As measured, K (Im-3m) has a volume of 75.62 Å³/atom (diffraction). Calculations on K (space group Im-3m) with r2SCAN+D4 yield an atomic volume of 75.5 Å3/atom.
Experimentally, K3B6O10Cl (R3m) has a volume of 12.99 Å³/atom (296 K, diffraction). With revPBE, we obtain for K3B6O10Cl (space group R3m) an atomic volume of 14.0 Å3/atom.